crystal & space group & case & observed & theory & remark & result \\
\hline
C54 TiSi2 & Fddd & -1% biaxial strain in the (001) plane & - & GGA-PBEsol & - & largest Si–ligand distance in the first coordination shell 2.741 angstrom; perpendicular strain ε⊥ along the (001) normal 0.249 % \\
hexagonal nickel monoselenide & - & - & - & GGA-PBE & - & mean density of states in a window of roughly ±0.2 eV centred on EF 0.665 states/eV per atom; average vF 3.972 10⁵ m/s \\
L12 scandium trialuminide & - & (110) plane strained biaxially by -3% & - & GGA-PBEsol & - & volume 16.1 Å³ per atom \\
delafossite copper indium oxide & - & - & - & PET-OMAD-S (machine-learned potential) & - & isotropic average of the lattice thermal conductivity tensor at 300 K 16.50 W/m·K; in-plane (⊥ c) lattice thermal conductivity at 300 K 13.32 W/m·K; c-axis lattice thermal conductivity at 300 K 22.87 W/m·K; isotopically pure lattice thermal conductivity κ_pure at 300 K, averaged over x, y and z 16.84 W/m·K \\
tetragonal lanthanum orthovanadate & I4_1/amd & - & - & PET-OMAD-S (machine-learned potential) & - & arithmetic mean of the Voigt and Reuss shear moduli 30.03 GPa; Hill Young's modulus EH 77.24 GPa; C11 103.9 GPa; C12 4.13 GPa; C13 44.32 GPa; C33 208.0 GPa \\
Mo2CGe & P6_3/mmc & - & - & MACE-MPA-0 (machine-learned potential) & - & formation enthalpy -0.12 eV per atom \\
TaCoNiAl & P4mm & - & - & GGA-PBE & doubtful: it includes the strain energy of another functional's geometry & formation enthalpy -0.39 eV per atom \\
wurtzite MgSe & P63mc & - & MgSe (zinc blende, F-43m): band gap = 4.05 eV (300 K) & PBE0 & - & calculated direct gap Eg,dir 4.151 eV \\
cadmium(II) telluride (CdTe) & - & (001) plane strained biaxially by +1% & - & LAK & - & lowest Γ-point phonon frequency excluding acoustic modes (imaginary reported as negative) 125.6 1/cm \\
RbYS2 & R-3m & - & a = 4.044, c = 22.827 Å (302 K, diffraction) & GGA-PBEsol & - & crystallographic density Dx 3.746 g/cm^3; nearest-neighbor distance averaged over all atoms 2.877 angstrom; cell parameter a 4.018 angstrom; unit-cell parameter c 22.68 angstrom; avg. NN distance at the Y site (6 neighbors) 2.743 angstrom \\
rhombohedral elemental antimony & R-3m & ε_[1-100] = -1%, uniaxial & - & GGA-PBEsol & - & average transverse strain 0.341 % \\
body-centered cubic elemental lithium & - & - & plasma energy = 6.4 eV (by fitting optical data) & GGA-PBEsol & - & mean density of states in a window of roughly ±0.2 eV centred on EF 0.482 states/eV per atom; average vF 8.351 10⁵ m/s; directionally averaged bare plasma frequency 6.709 eV; direction-averaged ρλ 9.450 10⁻¹⁶ Ω m² \\